the Rh3Hf2Y (110) surface (P4/mmm) (9.1 Å film) was studied in HISS, where its calculated energy band gap equals 0.00 eV.
Within LDA+U, the V2Mg3O8 (0001) surface (R-3m) (4.6 Å film) is found to have a calculated energy band gap of 0.57 eV. Measurements on bulk V2Mg3O8 (Cmce) find an optical gap of 3.85 eV (fundamental absorption boundary, optical absorption).
Within BEEF-vdW, the (100) surface of Sr2TiO3F2 (P4/nmm) (9.4 Å film) is found to have a calculated energy band gap of 2.55 eV. As measured, bulk Sr2TiO3F2 (P4/nmm) has a band gap of 3.36 eV (powder, 295 K, diffuse reflectance).
Within HISS, the AlRu2Sc3 (101) surface (P4/mmm) (6.1 Å film) is found to have a calculated energy band gap of 0.00 eV.
Within HSE06, the beta-Nb2C (10-10) surface (P-31m) (6.2 Å film) is found to have a calculated energy band gap of 0.00 eV. As measured, bulk NbC0.5 (alloy, orthorhombic) has a band gap of 0 eV (a metal, no gap).
Within HSE06+D3, an ultrathin sheet of Pt2Hf3Se10 (C2/m) (2 layers) is found to have a calculated energy band gap of 1.28 eV.
the Cu2AsCl (11-20) surface (P3m1) (6.6 Å film) was studied in BLYP, where its calculated energy band gap equals 0.00 eV.
The (010) surface of FePt3Ni4 (Immm) (5.6 Å film) was studied in HSE06, where its calculated energy band gap equals 0.00 eV.
Within LDA, the (100) surface of BaPt2Zn4 (P42/mnm) (3.9 Å film) is found to have a calculated energy band gap of 0.00 eV.
Within r2SCAN, the InPt2Ca (10-10) surface (P6_3/mmc) (7.9 Å film) is found to have a calculated energy band gap of 0.00 eV.
Within HSE06, the (100) surface of KSnBr3 (Cmcm) (8.6 Å film) is found to have a calculated energy band gap of 2.89 eV.
Within DSH, KBr (R3m) is found to have a calculated energy band gap of 7.59 eV. Experimentally, KBr (Fm-3m) has a band gap of 7.4 eV.
Within r2SCAN+rVV10, the (101) surface of IrNiSn4 (P4/mmm) (7.2 Å film) is found to have a calculated energy band gap of 0.00 eV.
PtLaSi (Fdd2) was studied in r2SCAN, where its calculated energy band gap equals 0.00 eV. In experiments on PtLaSi (tI12, I41md), the band gap is 0 eV (a metal, no gap).
the Sn6CuCo (10-10) surface (R-3) (7.0 Å film) was studied in HSE06, where its calculated energy band gap equals 0.00 eV.
Sc4SiGe3O14 (P1) was studied in HSE06, where its calculated energy band gap equals 6.33 eV.
The (10-10) surface of IrCo (P-3m1) (6.9 Å film) was studied in HISS, where its calculated energy band gap equals 0.00 eV.
the IrFe5 (100) surface (Cmmm) (8.1 Å film) was studied in HISS, where its calculated energy band gap equals 0.00 eV.
The (11-20) surface of Zr2CS MAX phase (P63/mmc) (8.5 Å film) was studied in LDA, where its calculated energy band gap equals 0.00 eV. In the lab, bulk Zr2CS (211 MAX phase, hexagonal, P63/mmc) shows a band gap of 0 eV (metallic, no gap).
Within LDA, NiPdCaSrAs4 (P1) is found to have a calculated energy band gap of 0.00 eV.
Within HSE06, Sn4Rh (I4_1/acd) is found to have a calculated energy band gap of 0.00 eV.
the AgNa2PO4 (100) surface (I-42m) (9.6 Å film) was studied in HSE06, where its calculated energy band gap equals 2.66 eV.
Within HSEsol, NaRbCsAs (P6_3mc) is found to have a calculated energy band gap of 0.65 eV.
An ultrathin sheet of InSeF (C2/m) (2 layers) was studied in PBEsol+D3(BJ), where its calculated energy band gap equals 1.58 eV.
LaGdCd6 (P-6m2) was studied in HISS, where its calculated energy band gap equals 0.00 eV.
Within HSE06, the AlCu2Ag (001) surface (Pmmn) (14.0 Å film) is found to have a calculated energy band gap of 0.00 eV.
Within HSE06, a (010) slab of Mo2WTa (about 9 Å thick (on the ordered crystal's own axes)) is found to have a calculated energy band gap of 0.00 eV.
Within HSE06, the Al4Mo2Sc (101) surface (I4/mmm) (12.3 Å film) is found to have a calculated energy band gap of 0.00 eV.
Within HSE06, the TlKO (010) surface (C2/m) (5.4 Å film) is found to have a calculated energy band gap of 1.52 eV.
the CuPr2O4 (100) surface (I4/mmm) (7.8 Å film) was studied in PBEsol, where its calculated energy band gap equals 0.00 eV.
Within PBEsol, the Al4MgSr (10-10) surface (P6/mmm) (12.0 Å film) is found to have a calculated energy band gap of 0.00 eV.
Within PBEsol+U, the NiSrF6 (11-20) surface (R-3m) (7.1 Å film) is found to have a calculated energy band gap of 1.68 eV.